Task: estimate the evGW0@PBEsol result for cubic Ag4 F3 H1 (space group Pm-3m).
Answer: calculated smallest direct gap 1.363 eV

Q: What does HSEsol give for MgCd2ZnS4 (space group P-42m) (on the lattice of MgCd2ZnSe4)?
A: The calculated smallest direct gap is 2.321 eV.

Task: estimate the HSE06+D3(BJ) result for C4H7BrINS2 (space group Cc) (at 6 GPa).
Answer: calculated smallest direct gap 3.424 eV

Q: What does r2SCAN give for trigonal ordered In0.5Ga0.5P (space group P3m1) (-4.5% biaxial strain in the (0001) plane, other dimensions held)?
A: The calculated smallest direct gap is 1.392 eV.
In experiments on unstrained In0.5Ga0.5P (alloy, F-43m), the band gap is 1.85 eV (direct).

Task: estimate the HSEsol result for tetragonal copper indium gallium sulfide Cu2InGaS4 (space group I-42m).
Answer: calculated smallest direct gap 1.361 eV and hole mass (harmonic mean over directions) 0.415 m_e

Q: What does HSE06 give for B2Al3As4Sb (space group Imm2)?
A: The calculated smallest direct gap is 0.890 eV.

Q: What does M06-HF give for orthorhombic lithium tantalum bismuth oxide Li6TaBiO8 (space group Fmm2) (-3% uniaxial strain along [010])?
A: The calculated smallest direct gap is 10.37 eV.

Q: What does HSE06 give for tetragonal lithium aluminum titanium selenide LiAlTiSe4 (space group I-4)?
A: The calculated smallest direct gap is 2.661 eV and the median energy of the optical transitions is 5.650 eV.

Task: estimate the LC-ωPBE result for TlHF2 (space group R-3m).
Answer: calculated smallest direct gap 10.77 eV

Q: What does GW (G₀W₀@r2SCAN) give for triclinic C22H24S2 (space group P-1) (at 3 GPa)?
A: The calculated smallest direct gap is 4.133 eV.

Task: estimate the HSE06 result for orthorhombic Br1 F3 K2 Pd1 (space group Amm2).
Answer: calculated smallest direct gap 2.643 eV

Q: What does r2SCAN0 give for monoclinic As1 S3 Sb3 Te3 (space group Pm)?
A: The calculated smallest direct gap is 1.144 eV.

Task: estimate the r2SCAN result for trigonal beryllium cadmium mercury selenide BeCdHgSe3 (space group P3m1).
Answer: calculated smallest direct gap 0.701 eV

Task: estimate the DD-RSH-CAM result for beta-trilithium tantalate (space group C2/c).
Answer: calculated smallest direct gap 7.846 eV
In experiments on Li3TaO4 (C2/c), the smallest direct gap is 4.85 eV (diffuse reflectance).

Q: What does HSE06+D3 give for GeBr4 (space group C2/c) (at 8 GPa)?
A: The calculated smallest direct gap is 3.918 eV and the hole mass (harmonic mean over directions) is 0.600 m_e.

Q: What does BEEF-vdW give for monoclinic Br1 C3 F1 Te3 (space group P2_1/c) (at 4 GPa)?
A: The calculated smallest direct gap is 1.021 eV.

Task: estimate the HSE06 result for CsNa2AgO2 (space group I4/mmm).
Answer: calculated smallest direct gap 3.579 eV

Q: What does DD-r2SCANH give for tetragonal Be1 S3 Se2 Zn4 (space group I-4m2)?
A: The calculated smallest direct gap is 3.778 eV.

Q: What does HSEsol give for BaLi4P2 (space group R-3m)?
A: The calculated smallest direct gap is 1.936 eV.

Task: estimate the HSE06 result for rhombohedral strontium platinum bromide SrPtBr6 (space group R-3) (on the lattice of SrNiBr6).
Answer: calculated smallest direct gap 2.543 eV, shear modulus (Hill average) 10.73 GPa, Young's modulus (Hill average) 28.64 GPa, elastic constant C11 43.48 GPa, elastic constant C12 19.08 GPa and elastic constant C13 21.71 GPa

Q: What does PBEsol give for orthorhombic Ge1 Se1 Te1 (space group I2_12_12_1) (remark: doubtful: it relaxed to a cell whose proportions differ from the given one's by over 8%)?
A: The calculated smallest direct gap is 0.433 eV.

Task: estimate the LMBJ result for KTaO3 (space group Pm-3m) (+1% biaxial strain in the (110) plane).
Answer: calculated smallest direct gap 4.333 eV
In experiments on unstrained KTaO3 (Pm-3m), the smallest direct gap is 4.35 eV (single crystal, spectroscopic ellipsometry).

Task: estimate the HSEsol result for rhombohedral barium lead tantalum oxide BaPb2Ta2O8 (space group R3m).
Answer: calculated smallest direct gap 4.992 eV

Q: What does GFN1-xTB (tight binding) give for monoclinic ordered Ge0.875Si0.125 (space group Cm) (+2.25% uniaxial strain along [100]) (remark: doubtful: the gap is so narrow that the bands may be crossed or inverted)?
A: The calculated smallest direct gap is 0.051 eV.

Q: What does HSE03 give for rhombohedral indium gallium cadmium oxide InGaCdO4 (space group R3m) (on the lattice of InGaZnO4)?
A: The calculated smallest direct gap is 2.439 eV.

Task: estimate the B3LYP result for C6H8O2 (space group C2/c) (at 4 GPa).
Answer: calculated smallest direct gap 3.807 eV

Q: What does HSE06 give for triclinic Cs2 H2 S1 Se1 (space group P-1)?
A: The calculated smallest direct gap is 3.906 eV and the median energy of the optical transitions is 8.878 eV.

Q: What does HSE06 give for tetragonal lithium cadmium gallium sulfide LiCd2GaS4 (space group I-4) (+4.5% biaxial strain in the (001) plane, other dimensions held)?
A: The calculated smallest direct gap is 2.631 eV, the hole mass (harmonic mean over directions) is 0.642 m_e, the energy relative to the unstrained cell is 29.82 meV/atom and the mean in-plane stress, positive in tension is 4.341 GPa.

Q: What does r2SCAN50 give for K4NiPdTe4 (space group C2/m)?
A: The calculated smallest direct gap is 3.981 eV.

Task: estimate the GW (G₀W₀@HSE06) result for orthorhombic Cd1 Pb2 S2 Se1 (space group Imm2) (+1.5% shear strain between [001] and [100]).
Answer: calculated smallest direct gap 1.801 eV

Q: What does DD-RSH-CAM give for tetragonal Ag1 Br1 O1 Pb1 (space group P4/nmm) (at 3 GPa)?
A: The calculated smallest direct gap is 2.132 eV.

Task: estimate the LDA (VWN) result for MgTe (space group P-3m1).
Answer: calculated smallest direct gap 1.723 eV
Experiment gives MgTe (zincblende, F-43m) a band gap of 3.4 eV (direct, low temperature).